Al₂CS (R3m), +2% uniaxial strain along [11-20] by DFT (PBE) => calculated E_gap 0.8 eV
Ge₂As₂Te₅ (P-3m1), +1.5% uniaxial strain along [11-20], other dimensions held by HSE06@PBE (remark: doubtful: the k-points may have missed a band edge, or a crossing of bands) => calculated E_gap 0.5 eV
Pb2SnHfO6 (P4/mmm) by DFT (PBEsol) => calculated E_gap 2.4 eV
Nb (Im-3m), +2% biaxial strain in the (001) plane by DFT (PBEsol) => calculated E_gap 0.0 eV [observed: unstrained Nb (Im-3m): band gap 0 eV (a metal, no gap)]
MoNbS₄, nanosheet, +3% uniaxial strain in its plane, at right angles to a shortest lattice vector by DFT (LDA) => calculated E_gap 0.0 eV
TiSe₂ (Fm-3m), at 2 GPa by DFT (PBE) => calculated E_gap 0.0 eV [observed: TiSe2 (1T, normal (undistorted) phase, P-3m1) at ambient pressure: band gap 0.08 eV (single crystal, ARPES)]
YAlO3 (Pnma) by HSE06@PBE => calculated E_gap 7.6 eV
NiFe₃ (P4/mmm) by DFT (PBEsol) => calculated E_gap 0.0 eV
SnGeSb₄Te₈ (Cm) by DFT (PBE) => calculated E_gap 0.0 eV
PtIr₃ (Pm-3m) by DFT (r2SCAN) => calculated E_gap 0.0 eV
Ga₃YO₆ (R3), -3% biaxial strain in the (0001) plane, other dimensions held by DFT (PBE) => calculated E_gap 3.2 eV
TiZrO₄ (Cmmm), +1% biaxial strain in the (001) plane by hybrid DFT (HSE06) => calculated E_gap 3.6 eV [observed: unstrained TiZrO4 (alloy, Pbcn): band gap 3.65 eV (diffuse reflectance at room temperature)]
Cu₃Rh (R-3m) by DFT (r2SCAN) => calculated E_gap 0.0 eV
CdPb₃S₄ (Pmmm), +1% biaxial strain in the (001) plane by DFT (r2SCAN) => calculated E_gap 0.4 eV
zinc-blende InP (F-43m) by GW (G0W0@PBE) => calculated E_gap 1.2 eV [observed: band gap 1.42 eV]
TiHf₃O₈ (Amm2), on the lattice of Hf3ZrO8 by LDA+U => calculated E_gap 2.9 eV